How well do first-principles methods describe Ba2MnZn2As2O2 (I4/mmm)?

Lattice constant a
- calculated, r2SCAN: 4.222 Å
- calculated, PBEsol: 4.17 Å
- experiment: 4.243 Å (Sr2Mn2As2O2 type, neutron diffraction)
- experiment: 4.243 Å (295 K, powder neutron diffraction)

Lattice constant c
- calculated, r2SCAN: 19.49 Å
- calculated, PBEsol: 19.09 Å
- experiment: 19.478 Å
- experiment: 19.509 Å (Sr2Mn2As2O2 type, neutron diffraction)
- experiment: 19.509 Å (295 K, powder neutron diffraction)